tetragonal Cs4KCuO2Te (space group P4/mmm, #123), fixed Cs4KCuO2Se cell | GGA-PBEsol | calculated E_gap: 0.84 eV
trigonal GaAl2PSb2 (space group P3m1, #156), +1.2% biaxial strain parallel to (0001) | HSE | calculated E_gap: 0.18 eV
cubic TiO2 (space group Pa-3, #205), fixed GeO2 cell | HSE | calculated E_gap: 3.04 eV [experiment: TiO2 (TiO2(B)): band gap = 3.0 eV (n-type)]
zinc blende MgTe | evGW@r²SCAN | calculated E_gap: 4.42 eV [experiment: band gap = 3.5 eV (quoted in the Experimental column of Table 1)]
tetragonal Hf3NbN4 (space group I4/mmm, #139) | HSE12s | calculated E_gap: 0.00 eV
cubic MgHf2In (space group Fm-3m, #225) | r²SCAN-L | calculated E_gap: 0.00 eV
Sr4CdHgAs4 (space group Cm) | HSE | calculated E_gap: 0.86 eV
trigonal NiAuPb2 (space group P-3m1, #164) | r²SCAN | calculated E_gap: 0.00 eV
Ag2SbTe (space group P-6m2) | r²SCAN | calculated E_gap: 0.00 eV
orthorhombic CuSn4 (space group Ccce, #68), uniaxial strain ε = -2% along [010] | GGA-PBEsol | calculated E_gap: 0.00 eV
trigonal CdHgS2 (space group P3m1, #156) | HSE | calculated E_gap: 1.08 eV
trigonal HfNbVN3 (space group P312, #149) | PBEsol+SOC | calculated E_gap: 0.00 eV
monoclinic Sr2La2O2S3 (space group C2/m, #12) | r²SCAN | calculated E_gap: 2.70 eV
monoclinic AgCNS, P = 16 GPa | HSE | calculated E_gap: 2.39 eV [experiment: AgCNS (C2/c): band gap = 3.4 eV (powder, nanostructure, diffuse reflectance)]
rhombohedral MgCd4S2Se3 (space group R3m, #160), uniaxial strain ε = -4.5% along [0001] | GGA-PBEsol | calculated E_gap: 0.89 eV
orthorhombic BiSbIn2O6 (space group Pmn21, #31) | r²SCAN | calculated E_gap: 2.48 eV
L21 TiCo2Al, +3.6% biaxial strain parallel to (001) | GGA-PBEsol | calculated E_gap: 0.00 eV
CuAu-ordered GaAlN2 (space group P-4m2) | optB88-vdW | calculated E_gap: 2.70 eV
Mg5STe4 (space group I-4m2) | HSE | calculated E_gap: 3.03 eV
hexagonal TiO3 (space group P6322, #182), fixed IrO3 cell | PBEsol+SOC | calculated E_gap: 0.00 eV
hexagonal LuNi3Cu2 (space group P6/mmm, #191) | DFT-LDA | calculated E_gap: 0.00 eV
orthorhombic CBrN (space group Pmmn, #59), P = 4 GPa | DFT-LDA | calculated E_gap: 3.34 eV
monoclinic Al6SbAs5 (space group Cm, #8), fixed Ga6SbAs5 cell | HSE | calculated E_gap: 0.58 eV
orthorhombic Mg5S3SeTe (space group Imm2, #44), P = 0.5 GPa | WC | calculated E_gap: 1.56 eV